Computed values

crystal, space group, case, theory, remark, work function φ [eV], measured
ordered NbAs1.5P0.5(010), "Cm, #8", 5.0 Å thick layer, optB86b-vdW, -, 4.52, -
NiCoSi4(11-20), "R-3m, #166", 7.6 Å thick layer, LDA, -, 5.13, -
Hf3TiC2N2, P4mm, "(110) surface, 11.4 Å film", r²SCAN, -, 2.89, -
Ag2CuSn, Pmn21, "(100) surface, 9.2 Å film", GGA-PBEsol, -, 4.57, -
ordered In0.5Ga0.5Bi, -, "(001)-oriented film, ~15 Å thick, outermost Bi replaced by Sb", LDA, -, 4.96, -
ordered PtCd0.5Zn0.5, -, "(110)-oriented film, thickness ≈ 8 Å", GGA-PBEsol, -, 4.66, -
TaSe2, -, two-dimensional structure, r²SCAN, -, 5.52, -
CuSnO2, "P4mm, #99", "two-dimensional structure, 4-layer slab", r²SCAN+D3(BJ), doubtful, 5.13, -
Al4CoRu(11-20), "R-3m, #166", 8.1 Å thick layer, GGA-PBE, -, 4.36, -
In2Sc2YN5(100), "C2/m, #12", 14.0 Å thick layer, GGA-PBEsol, -, 5.05, -
GaNi2Mg(110), "Fm-3m, #225", 4.1 Å thick layer, GGA-PBEsol, -, 3.85, -
hcp Al(11-20), "P63/mmc, #194", 15.8 Å thick layer, GGA-PBEsol, -, 4.17, Al (phase not stated): work function 4.2 eV (mean of literature values)
Ru3Mo(0001), "P63/mmc, #194", 8.6 Å thick layer, GGA-PBE, -, 4.68, -
Fe, Fm-3m, "(001) surface, 13.6 Å film", GGA-PBEsol, doubtful, 5.05, Fe (Im-3m): work function 4.67 eV ((001) face)
InNi2Nb(110), "P4/mmm, #123", 8.9 Å thick layer, GGA-PBEsol, -, 4.29, -
AlSc2(10-10), "P63/mmc, #194", 16.8 Å thick layer, r²SCAN, -, 3.70, -